Formula  Space group  System  Functional  Remark  Result  expt.
Ca$_{6}$Zn$_{2}$N(211)  Fm$\bar{3}$m, cubic  -  r2SCAN meta-GGA  -  surface energy 0.63 J/m²  -
CaPb7  Fm-3m  (111) surface  r2SCAN meta-GGA  -  surface energy 0.35 J/m²  -
antimony selenide bromide (SbSeBr)  Pnma, orthorhombic  -  the RPA on formation and cohesion (on r²SCAN's orbitals)  -  RPA cohesive energy 2.56 eV per atom; RPA formation energy -0.47 eV per atom  -
NbCo$_{2}$Pd  R$\bar{3}$m, rhombohedral  -  PBEsol+DMFT at 600 K with a fixed double counting, paramagnetic  -  PM-state E$_{gap}$ (DMFT) 0.0 eV; mass enhancement m*/m from DFT+DMFT 1.64; DMFT electronic specific heat coefficient per formula unit 18.0 mJ/(mol K²); largest instantaneous local magnetic moment along one axis from DMFT 1.76 μ_B; maximum single-axis long-lived local moment of the paramagnetic phase from DMFT 0.40 μ_B  -
CaMg$_{4}$Pd$_{2}$  P4$_{2}$/mnm, tetragonal  -  r2SCAN meta-GGA  -  shear modulus G 22 GPa; Young's modulus of elasticity 58 GPa  -
beta-distrontium silicate  -  -  diffusion Monte Carlo on cohesion (with LDA's fixed nodes)  -  DMC cohesive energy 6.07 eV per atom  -
NbAu(001)  Cmme, orthorhombic  -  r2SCAN meta-GGA  -  E$_{vac}$ − E$_{F}$ 4.28 eV  -
SmCrTeO$_{6}$  P$\bar{3}$1c, trigonal  -  r2SCAN meta-GGA  -  fully quasi-harmonic mean linear thermal expansivity at room temperature computed with r2SCAN 4.0 ppm/°C; degree of cancellation of the positive thermal expansivity contribution by negative-γ phonon modes at room temperature (r2SCAN meta-GGA) 5 %  -
Nb2VC2  R-3m  -  r2SCAN meta-GGA  -  total magnetic moment per atom 0.00 μ_B/atom  -
L12 LuPt$_{3}$  -  -  r2SCAN meta-GGA  -  heat of formation -1.12 eV per atom  -
CoAsP  P2$_{1}$/c, monoclinic  -  r2SCAN meta-GGA  -  volume per atom 14.1 Å³/atom  -
CaNi$_{2}$F$_{6}$  P$\bar{3}$1m, trigonal  -  r²SCAN+U  the magnetic order is undecided  total magnetic moment per atom 0.44 μ_B/atom  -
TaNbO$_{4}$  I4$_{1}$, tetragonal  -  G0W0@r²SCAN, before the exciton  -  calculated G0W0 band gap without excitonic effects 0.93 eV  -
V$_{3}$GaN  Cmcm, orthorhombic  -  r2SCAN meta-GGA  -  ω$_{max}$(Γ) without LO-TO splitting 640 cm^-1  -
tripotassium orthovanadate (K$_{3}$VO$_{4}$)  Pnma, orthorhombic  spin polarization neglected  r²SCAN+U  -  heat of formation -2.32 eV per atom  -
chromous orthosilicate (Cr$_{2}$SiO$_{4}$)  Fddd, orthorhombic  -  G0W0@HSE06  -  spin-conserving E$_{g}$^dir (G0W0/HSE06) 4.84 eV; spin splitting of the conduction band edge (HSE06+G0W0) 0.00 eV; G0W0 quasiparticle band gap with an HSE06 starting point 4.80 eV; valence band edge spin splitting (HSE06+G0W0) 0.00 eV  -
Fe$_{4}$Ti$_{2}$O$_{9}$  P1, triclinic  -  r2SCAN meta-GGA  -  shear modulus G 78 GPa; Young's modulus of elasticity 207 GPa  -
Bi$_{4}$InTe$_{7}$  P$\bar{3}$m1, trigonal  -  r²SCAN+rVV10  -  heat of formation -0.28 eV per atom  -
Zr6ZnO  P-1  (1-11) surface  r2SCAN meta-GGA  -  E$_{vac}$ − E$_{F}$ 3.67 eV  -
Tc$_{2}$FeB$_{2}$  P4/mbm, tetragonal  -  r2SCAN meta-GGA  -  highest magnetic moment on any atom 2.85 μ_B; magnetization 0.00 T; Fermi-level spin polarization magnitude 0.00 %; energy advantage of parallel spin alignment over the best alternative arrangement -79 meV per magnetic atom  -
NbNiAl  Amm2, orthorhombic  -  r2SCAN meta-GGA  -  heat of formation -0.47 eV per atom  -
RbMnO4  P21/c  -  r²SCAN+rVV10  -  volume per atom 16.9 Å³/atom  RbMnO4 (Pnma): volume 17.42 Å³/atom (diffraction)
HgSnBi$_{2}$(010)  Pmmn, orthorhombic  -  r²SCAN+rVV10  -  E$_{vac}$ − E$_{F}$ 4.22 eV  -
CuScSe$_{2}$  Pnma, orthorhombic  -  r²SCAN+rVV10  -  total magnetic moment per atom 0.00 μ_B/atom  -
Rb3In2Sb3  Cmcm  -  r²SCAN+rVV10  -  shear modulus G 13 GPa; Young's modulus of elasticity 32 GPa  -
Hf$_{3}$AlC  Cmcm, orthorhombic  -  r2SCAN meta-GGA  -  heat of formation -0.68 eV per atom  -
Pr2IrSi3  P6/mmm  (0001) surface  r2SCAN meta-GGA  -  surface energy 1.64 J/m²  -
SrBiO$_{2}$Cl  Cmcm, orthorhombic  -  r2SCAN meta-GGA  -  total magnetic moment per atom 0.00 μ_B/atom  -
RbKSiO$_{3}$(20$\bar{1}$)  C2/m, monoclinic  -  r2SCAN meta-GGA  -  surface energy 0.38 J/m²  -
Sr$_{3}$Ir$_{4}$Pb$_{13}$  Pm$\bar{3}$n, cubic  -  r2SCAN meta-GGA  -  crystal density 11.65 g/cm³; energy above the lowest-energy combination of other phases 8 meV/atom; atomisation energy per atom 3.79 eV per atom; total density of states (TDOS) at E$_{F}$ 0.44 per eV per atom  -
CrGa$_{4}$(110)  Im$\bar{3}$m, cubic  spin polarization neglected  r2SCAN meta-GGA  -  surface energy 1.59 J/m²  -
Fe4AlSi3  R3  -  r2SCAN meta-GGA  -  heat of formation -0.26 eV per atom  -